DFT results

## tetragonal HgCdSe2 (space group No. 122)
HSE06 results
calculated direct band gap: 0.67 eV

## orthorhombic Li2VCl4 (space group No. 74)
r²SCAN+U+rVV10 results
density ρ: 2.49 g/cm^3
decomposition energy ΔE_d (compound minus competing phases): 6 meV per atom

## tetragonal SrPd2Cu2Si4 (space group No. 105)
r2SCAN results
V/N: 16.3 Å³/atom

## orthorhombic Eu(OH)2 (space group No. 62)
PBE results
total magnetic moment per atom: 1.39 μ_B/atom

## TlMo6Se6S2 (space group R-3)
r2SCAN results
remark: the magnetic order is undecided
largest site-resolved magnetic moment: 0.07 μB
saturation magnetic polarisation J_s: 0.03 T
absolute spin polarisation at the Fermi level: 20 %
lowest energy among non-FM spin configurations, referenced to FM: 1.4 meV per magnetic atom

## tetragonal AgCuHgI4 (space group No. 82)
r²SCAN+rVV10 results
V/N: 34.1 Å³/atom

## cubic Hf2NiZn (space group No. 225)
r2SCAN results
largest site-resolved magnetic moment: 0.70 μB
saturation magnetic polarisation J_s: 0.30 T
absolute spin polarisation at the Fermi level: 8 %
lowest energy among non-FM spin configurations, referenced to FM: 57 meV per magnetic atom

## monoclinic Tl2HgI4 (space group No. 4)
a learned potential, at 300 K with vibrations, on a structure that the potential relaxed and DFT didn't results
volume at 300 K from a machine-learned potential including vibrational effects: 40.23 Å³/atom

## tetragonal Nd2SbO2 (space group No. 139)
r2SCAN results
density ρ: 6.72 g/cm^3
decomposition energy ΔE_d (compound minus competing phases): -54 meV per atom
electronic DOS g(E_F): 0.14 per eV per atom

## monoclinic Cs2Zn3N2S (space group No. 4)
r2SCAN results
V/N: 25.0 Å³/atom

## MnSbO3 (space group C2/c)
PBE results
formation enthalpy: -1.37 eV/atom

## cubic CaPb3N (space group No. 221)
PBE results
V/N: 26.9 Å³/atom

## tetragonal HgFe2S4 (space group No. 121)
r2SCAN results
calculated direct band gap: 1.12 eV

## WRh2Zn (space group Fm-3m)
r2SCAN results
largest site-resolved magnetic moment: 0.32 μB
saturation magnetic polarisation J_s: 0.21 T
absolute spin polarisation at the Fermi level: 24 %
lowest energy among non-FM spin configurations, referenced to FM: 1.1 meV per magnetic atom

## monoclinic Co4Fe5Ge3O16 (space group No. 6)
r²SCAN+U results
largest site-resolved magnetic moment: 3.91 μB
saturation magnetic polarisation J_s: 0.00 T
lowest energy among non-FM spin configurations, referenced to FM: -69 meV per magnetic atom

## monoclinic Na2SrCo(PO4)2 (space group No. 14), element: Na
r²SCAN+U results
average Na binding energy: 4.29 eV/atom
average open-circuit voltage (OCV) for full sodium removal: 4.29 V
ΔV/V_0 on Na insertion (V_0 = volume of the Na-free host): 11.7 %
energy above the convex hull of competing phases for the host emptied of all sodium: 104 meV per atom
gravimetric energy density as a cathode for Na-ion batteries: 601 Wh/kg

## BaCuAs (space group P-6m2)
r2SCAN results
density ρ: 6.09 g/cm^3
decomposition energy ΔE_d (compound minus competing phases): -37 meV per atom
cohesion energy: 3.84 eV/atom
electronic DOS g(E_F): 0.05 per eV per atom

## orthorhombic Na2Mn(SO4)F2 (space group No. 20)
r2SCAN results
V/N: 12.0 Å³/atom

## monoclinic Na5VO4F2 (space group No. 14)
r2SCAN results
formation enthalpy: -2.51 eV/atom

## hexagonal LiBH4 (space group P63mc)
r2SCAN results
V/N: 9.1 Å³/atom

## hexagonal CaIn2P2 (space group No. 194)
a fit to the RPA's screening (on r²SCAN's bands) results
reciprocal screening length: 1.22 Å⁻¹

## rhombohedral LiFe2RuO6 (space group No. 146)
r²SCAN+rVV10 results
total magnetic moment per atom: 0.30 μ_B/atom

## orthorhombic SrIr2B2 (space group No. 70)
PBE results
density ρ: 10.58 g/cm^3
decomposition energy ΔE_d (compound minus competing phases): -90 meV per atom
cohesion energy: 6.38 eV/atom
electronic DOS g(E_F): 0.19 per eV per atom

## hexagonal Lu5Ge3 (space group No. 193)
r2SCAN results
density ρ: 9.96 g/cm^3
decomposition energy ΔE_d (compound minus competing phases): -65 meV per atom
cohesion energy: 5.03 eV/atom
electronic DOS g(E_F): 0.43 per eV per atom

## orthorhombic HfZrO2F4 (space group No. 44)
r2SCAN results
density ρ: 6.05 g/cm^3
decomposition energy ΔE_d (compound minus competing phases): 50 meV per atom
cohesion energy: 6.56 eV/atom

## tetragonal LaCdAsO (space group No. 129)
PBE results
formation enthalpy: -1.80 eV/atom

## triclinic CuMoF6 (space group No. 2)
r²SCAN+U results
formation enthalpy: -2.40 eV/atom

## orthorhombic CdSnSeBr2 (space group No. 62)
r²SCAN+rVV10 results
total magnetic moment per atom: 0.00 μ_B/atom

## orthorhombic ReMn6Ir6 (space group No. 71)
r2SCAN results
V/N: 13.8 Å³/atom

## orthorhombic IrOF4 (space group No. 20)
r²SCAN+rVV10 results
lowest energy among non-FM spin configurations, referenced to FM: -150 meV per magnetic atom

## orthorhombic CsGdZnTe3 (space group No. 63)
HSE06 results
formation enthalpy: -1.29 eV/atom

## rhombohedral Mn3(BO3)2 (space group No. 148)
r²SCAN+U results
V/N: 10.3 Å³/atom
measured: Mn3(BO3)2 (Pnnm): volume = 10.44 Å³/atom (diffraction)